DFT results

compound & symmetry & case & observed & functional & remark & result \\
\hline
BaCoTaO$_5$(010) slab & C2/c & 9.5 Å thick film & - & DFT (PBEsol) & - & net spin moment 0.50 μ_B/atom \\
Ba$_5$B$_4$O$_{10}$F$_2$ & C2/c & Be$_{B}$ (site 2 of 2), sublattice concentration 1/8 & - & v2-sregTM & - & cell spin magnetic moment 1.036 Bohr magnetons; maximum spin magnetic moment on a single atom 0.416 Bohr magnetons \\
Mg$_{14}$ZrAl & Amm2 & Ag$_{Mg}$ (site 5 of 7), sublattice concentration 1/28 & - & r2SCAN meta-GGA & - & energy of substitution -0.33 eV \\
WCr & Pm$\bar{3}$m & substitutional vanadium impurity at the W site, 25% V doping & - & rVV10 & - & mean density of states in a window of roughly ±0.4 eV centred on E$_F$ 0.578 states/eV per atom \\
CsRbOsO4 & I-4 & (100) surface, 6.6 Å film & - & HSE06 hybrid DFT & - & calculated energy band gap 2.56 eV \\
Na2Fe2OSe2 & I4/mmm & (100) surface, 8.0 Å film & - & PET-OMat-S (machine-learned potential) & - & surface energy σ 0.58 J/m² \\
Mg$_2$Zn$_3$S$_5$(100) slab & I$\bar{4}$m2 & 3.9 Å thick film & - & DFT (PBEsol) & - & E$_{vac}$ − E$_{VBM}$ 6.33 eV \\
Ba2As & Pnma & Si substituting for As, 1 in 8 & - & HSE06 hybrid DFT & - & mean density of states in a window of roughly ±0.4 eV centred on E$_F$ 0.608 states/eV per atom \\
TiAl7 & P2/m & Zr substituting for Ti, 1 in 4 & - & HSE06 hybrid DFT & - & energy of substitution -0.11 eV \\
Cd$_3$ZnTe$_4$ & Pmc2$_1$ & - & - & DFT (PBEsol) & - & calculated minimum vertical band gap 0.756 eV \\
Nb$_5$AsTe$_2$ & P1 & middle one of the dopant pairs & - & HSE06 hybrid DFT & - & mean density of states in a window of roughly ±0.4 eV centred on E$_F$ 0.460 states/eV per atom \\
SrH4N2 & Fddd & Lu substituting for Sr, 1 in 4 & - & r2SCAN meta-GGA & doubtful & cell spin magnetic moment 0.310 Bohr magnetons; maximum spin magnetic moment on a single atom 0.010 Bohr magnetons \\
Mg$_2$ZnO$_3$(100) slab & Cmc2$_1$ & 9.8 Å thick film & - & rigid-ion Morse (force field) & - & surface energy σ 1.27 J/m² \\
Ti$_5$ZnSb$_2$(101) slab & I4/mcm & 11.4 Å thick film & - & PET-OMAD-S (machine-learned potential) & - & surface energy σ 1.63 J/m² \\
Pb$_2$Ti$_3$O$_8$(110) slab & C2/m & 16.0 Å thick film & - & r2SCAN+rVV10 & - & surface energy σ 0.77 J/m² \\
Rh$_5$CoAl$_4$ & P4/mmm & - & - & HSE06 hybrid DFT & doubtful: it includes the strain energy of another functional's geometry & heat of formation -1.15 eV per atom \\
HfZr$_2$Ru$_3$Ge$_2$Si & Amm2 & - & - & MACE-MPA-0 (machine-learned potential) & - & heat of formation -0.87 eV per atom \\
LaCuGa3 & Fmm2 & - & LaCuGa3 (I4mm): volume 19.17 Å³/atom (293 K, diffraction) & MACE-MPA-0 (machine-learned potential) & - & atomic volume 19.6 Å3/atom \\
scheelite-type hafnium germanate & - & Ru$_{Hf}$, 25% Ru doping & - & DSH & - & calculated largest energy gap near the Fermi level 3.858 eV; calculated occupied-unoccupied gap 3.858 eV; cell spin magnetic moment 2 Bohr magnetons \\
Ca$_2$NiC$_2$(010) slab & P$\bar{3}$m1 & 6.6 Å thick film & - & HSE06 hybrid DFT & - & calculated energy band gap 0.00 eV \\
Hg$_2$Zn$_3$S$_5$(100) slab & Imm2 & 7.8 Å thick film & - & BEEF-vdW & - & E$_{vac}$ − E$_{VBM}$ 6.20 eV \\
double perovskite MgLa$_2$ZrO$_6$ & - & - & - & MACE-MPA-0 (machine-learned potential) & without LO-TO splitting & maximum zone-center phonon frequency (no LO-TO splitting) 641 cm-1 \\
Li3BiO4 & I-43m & - & - & DFT (PBEsol) & - & heat of formation -1.56 eV per atom \\
TiAgIn & P6$_3$/mmc & - & - & r2SCAN meta-GGA & - & atomic volume 18.6 Å3/atom \\
Li2CaY3S6 & C2/m & - & - & DFT (PBEsol) & - & mean density of states in a window of roughly ±0.4 eV centred on E$_F$ 0.216 states/eV per atom; polycrystalline shear modulus in the Voigt-Reuss-Hill approximation 40.21 GPa; Hill-averaged Young's modulus 99.07 GPa; max. Γ phonon freq. (computed cell) 301.5 cm-1; formation energy referenced to the R$\bar{3}$m phases of CaYS$_2$ and LiYS$_2$ -4.088 meV atom⁻¹; Poisson's ratio (Voigt–Reuss–Hill average) 0.232 \\
Sc$_3$Ga$_4$Ge$_2$ & P$\bar{6}$2m & - & - & HSE12 & - & calculated energy band gap 0.00 eV \\
silicon telluride & P$\bar{3}$1m & - & Si2Te3 (P-31c): formation enthalpy -18.6 kcal/mol (298 K) & r2SCAN meta-GGA & doubtful: it includes the strain energy of another functional's geometry & heat of formation 0.01 eV per atom \\
Ti3IrRh2 & P4/mmm & (101) surface, 8.4 Å film & - & DFT (PBEsol) & - & surface energy σ 2.48 J/m² \\
orthorhombic perovskite lanthanum scandate & - & Cd$_{Sc}$, sublattice concentration 1/8 & - & rMS-RPBEl & doubtful: it includes the strain energy of another functional's geometry & energy of substitution 8.24 eV \\
MnPd4Cu4 & - & (110) film, about 11 Å thick (on the ordered crystal's own axes), with Ag for the outermost Cu & - & HSE06 hybrid DFT & - & work function φ 4.69 eV \\
Ir$_2$Ni$_8$Zn & C2/m & Ag$_{Ir}$, sublattice concentration 1/6 & - & r2SCAN meta-GGA & - & a-axis lattice constant 12.89 Å; lattice constant b 3.605 Å; cell parameter along the c axis 5.694 Å; mean dopant–neighbour distance over the 12 closest atoms 2.602 Å; volume change per atom 1.818 % \\
BaPd$_2$InGe(100) slab & P4/nmm & 6.7 Å thick film & - & r2SCAN+D3(BJ)-ATM & - & mean density of states in a window of roughly ±0.2 eV centred on E$_F$ 0.535 states/eV per atom \\